According to GFN1-xTB (tight binding), Al4PAs2Sb (space group Pmm2) (+0.5% uniaxial strain along [001]) has an energy relative to the unstrained cell of 0.093 meV/atom and a uniaxial stress, positive in tension of 0.261 GPa.

According to GGA-PBE, Pb2ZrSnO6 (space group R3m) (+0.8% biaxial strain in the (0001) plane) has a mean electron effective mass of 0.35 electron masses.

According to r²SCAN, gamma-silicon nitride (+0.8% biaxial strain in the (110) plane) has a volume of 8.4 Å³ per atom. Experiment gives unstrained Si3N4 (P63/m) a volume of 10.39 Å³/atom (150 K, diffraction).

According to rev-vdW-DF2, Mg2AgZn (space group Fm-3m) has a volume of 18.2 Å³ per atom.

At the PET-MAD-S 1.6 (machine-learned potential) level, C2SiN4 (space group I-42d) shows a formation energy of 0.19 eV per atom.

At the GGA-PBEsol level, CrNbHfN3 (space group P3m1) (remark: not the ground state) shows a volume of 10.1 Å³ per atom.

According to HSE, LaAlTa2O8 (space group C2) (+2% biaxial strain in the (100) plane, other dimensions held) has a calculated smallest direct gap of 5.006 eV.

At the GGA-PBE level, CuAu-ordered Al0.5Ga0.5As (space group P-4m2) shows a volume of 24.1 Å³ per atom.

According to GGA-PBE, TiTa8AlC6 (space group P-6m2) (-1% uniaxial strain along [11-20]) has a lattice constant c of 24.74 Å, a density of 12.71 g/cm³, a longest distance from Ti to its first shell of neighbours of 3.129 Å and a mean transverse strain of 0.278 %.

According to HSE06@PBE, W2MoO9 (space group Cmmm) (-2.25% uniaxial strain along [010], other dimensions held) has a calculated smallest direct gap of 2.640 eV.

At the RPBE level, CuAu-ordered In0.5Ga0.5Sb (space group P-4m2) (+2% biaxial strain in the (001) plane) shows an energy relative to the unstrained cell of 4.294 meV/atom and a mean in-plane stress, positive in tension of 1.101 GPa.

According to GGA-PBEsol, FeCoB2 (space group Pmn21) has a density of states within about 0.2 eV of the Fermi level of 0.632 states/eV per atom, a spin polarisation near the Fermi level of -68.62 % and a largest spin moment on one atom of 1.109 μB.